1. tungsten diselenide (WSe2), ultrathin sheet, uniaxial strain of +6% in the sheet plane, transverse to the shortest primitive vector: DFT-PBEsol unit-cell edge length a 3.201 Å, length of lattice vector b 6.229 Å, average nearest-neighbor distance 2.534 Å, height difference Δz between the highest and lowest atoms 3.719 Å, shortest bond length from W to its first coordination sphere 2.498 Å, longest W–neighbour distance in the first coordination sphere 2.848 Å
2. SnCuPF (P4/mmm): DFT-PBE unit-cell edge length a 3.977 Å, lattice constant c 4.520 Å, mass per unit volume 5.393 g/cm3, average nearest-neighbor distance 2.260 Å
3. MnTe (P63/mmc): DFT-PBEsol unit-cell edge length a 3.988 Å, lattice constant c 6.240 Å, mass per unit volume 7.054 g/cm3, average nearest-neighbor distance 2.781 Å, shortest bond length from Mn to its first coordination sphere 2.781 Å, longest Mn–neighbour distance in the first coordination sphere 3.120 Å [experimental value: a = 4.14, c = 6.7 Å (NiAs type), density 6 g/cm³ (hexagonal, 298 K)]
4. Pb2SSe (P4/nmm): DFT (r2SCAN) unit-cell edge length a 4.298 Å, lattice constant c 12.18 Å, mass per unit volume 7.759 g/cm3, average nearest-neighbor distance 2.992 Å, shortest bond length from Pb to its first coordination sphere 2.961 Å, longest Pb–neighbour distance in the first coordination sphere 3.120 Å
5. HfNb5N6 (P-6m2): DFT-PBEsol unit-cell edge length a 2.979 Å, lattice constant c 16.49 Å, mass per unit volume 9.524 g/cm3, average nearest-neighbor distance 2.194 Å, shortest bond length from Nb to its first coordination sphere 2.176 Å, longest Nb–neighbour distance in the first coordination sphere 2.205 Å
6. Nb5Al2C3 (R-3m): DFT-PBEsol unit-cell edge length a 3.093 Å, lattice constant c 49.37 Å, mass per unit volume 6.753 g/cm3, average nearest-neighbor distance 2.308 Å, shortest bond length from C to its first coordination sphere 2.162 Å, longest C–neighbour distance in the first coordination sphere 2.219 Å
7. WTe2 (Pmn21): PBE+D3(BJ) unit-cell edge length a 3.489 Å, length of lattice vector b 6.268 Å, lattice constant c 13.56 Å, mass per unit volume 9.831 g/cm3, average nearest-neighbor distance 2.747 Å [experimental value: a = 3.496, b = 6.282, c = 14.073 Å (orthorhombic Td, earlier experimental lattice parameter, on the paper's own axes), density 9.4 g/cm³]
8. ordered Ba1.5Sr0.5Bi (Immm): DFT-PBE unit-cell edge length a 5.315 Å, length of lattice vector b 5.360 Å, lattice constant c 19.01 Å, mass per unit volume 5.627 g/cm3, average nearest-neighbor distance 3.624 Å, shortest bond length from Ba to its first coordination sphere 3.600 Å
9. bismuth pentafluoride (BiF5) (I4/m): PBE+D3(BJ) (remark: doubtful) unit-cell edge length a 6.673 Å [experimental value: a = 6.581, c = 4.229 Å (diffraction)]
10. Na2NiGeO4 (Pc): PBE+U unit-cell edge length a 5.365 Å, length of lattice vector b 5.806 Å, lattice constant c 8.898 Å, lattice parameter β (conventional cell) 127.0 degrees
11. Sn3S2Se (Immm): DFT-PBEsol unit-cell edge length a 4.105 Å, length of lattice vector b 5.814 Å, lattice constant c 12.30 Å, mass per unit volume 5.646 g/cm3, average nearest-neighbor distance 2.873 Å, shortest bond length from S to its first coordination sphere 2.862 Å
12. Bi4P3Cl3 (C2/m): PBE+D3(BJ) unit-cell edge length a 19.34 Å, length of lattice vector b 3.564 Å, lattice constant c 7.326 Å, mass per unit volume 6.867 g/cm3, average nearest-neighbor distance 2.752 Å, lattice parameter β (conventional cell) 97.39 degrees
13. ordered Ge1.5Si1.5N4 (Pm), -1% (010) biaxial strain: DFT-PBEsol unit-cell edge length a 7.740 Å, length of lattice vector b 3.008 Å, lattice constant c 7.750 Å, mass per unit volume 4.384 g/cm3, average nearest-neighbor distance 1.754 Å, shortest bond length from N to its first coordination sphere 1.719 Å
14. As2Se3, sheet, +2.4% uniaxial strain in its plane, at right angles to a shortest lattice vector: DFT-PBE unit-cell edge length a 3.764 Å, length of lattice vector b 9.940 Å, average nearest-neighbor distance 2.520 Å, height difference Δz between the highest and lowest atoms 5.705 Å, shortest bond length from Se to its first coordination sphere 2.426 Å, longest Se–neighbour distance in the first coordination sphere 2.827 Å
15. Li2TaNbS6 (R-3): DFT-PBEsol unit-cell edge length a 6.217 Å, lattice constant c 16.52 Å, mass per unit volume 4.325 g/cm3, average nearest-neighbor distance 2.430 Å
16. LaMn2Ge2 (I4/mmm), moments aligned ferromagnetically: DFT-PBEsol unit-cell edge length a 4.002 Å, lattice constant c 10.90 Å, mass per unit volume 7.494 g/cm3, average nearest-neighbor distance 2.557 Å [experimental value: LaMn2Ge2 (I4/mmm): a = 4.204, c = 10.996 Å]
17. ordered In0.5Ga0.5Sb (P3m1): DFT-PBEsol unit-cell edge length a 4.454 Å, lattice constant c 7.351 Å, mass per unit volume 5.628 g/cm3, average nearest-neighbor distance 2.698 Å, shortest bond length from Ga to its first coordination sphere 2.658 Å, longest Ga–neighbour distance in the first coordination sphere 2.700 Å
18. ordered Hf1.5Ti0.5N (Amm2), [001] axis strained uniaxially by +1.2%: DFT-PBEsol unit-cell edge length a 3.169 Å, length of lattice vector b 7.478 Å, lattice constant c 7.307 Å, mass per unit volume 11.73 g/cm3, average nearest-neighbor distance 2.160 Å, shortest bond length from N to its first coordination sphere 2.100 Å
19. aluminum phosphate (AlPO4) (P3121), at p = 15 GPa: DFT-PBEsol unit-cell edge length a 4.448 Å, lattice constant c 10.49 Å, mass per unit volume 3.382 g/cm3, average nearest-neighbor distance 1.562 Å [experimental value: AlPO4 (hexagonal, P3121) at ambient pressure: density 2.59 g/cm³ (298 K)]
20. CaNiZnF6 (P-31c): PBE+U unit-cell edge length a 5.299 Å, lattice constant c 9.855 Å
21. WMoCu3Al3 (Pmm2), [100] axis strained uniaxially by -1.6%: DFT-PBE unit-cell edge length a 3.641 Å, length of lattice vector b 3.741 Å, lattice constant c 8.256 Å, mass per unit volume 8.142 g/cm3, average nearest-neighbor distance 2.610 Å, shortest bond length from Al to its first coordination sphere 2.610 Å
22. Na2CaCoF7 (Ima2): PBE+U unit-cell edge length a 11.11 Å, length of lattice vector b 7.579 Å, lattice constant c 7.864 Å
23. TaNbN2 (C2/m), -1.6% uniaxial strain along [100]: DFT (r2SCAN) unit-cell edge length a 10.17 Å, length of lattice vector b 3.126 Å, lattice constant c 5.480 Å, mass per unit volume 11.64 g/cm3, average nearest-neighbor distance 2.136 Å, shortest bond length from N to its first coordination sphere 2.058 Å
24. ordered In0.8Ga0.2P (Imm2): DFT (r2SCAN) unit-cell edge length a 4.106 Å, length of lattice vector b 20.57 Å, lattice constant c 5.815 Å, mass per unit volume 4.625 g/cm3, average nearest-neighbor distance 2.479 Å, shortest bond length from P to its first coordination sphere 2.370 Å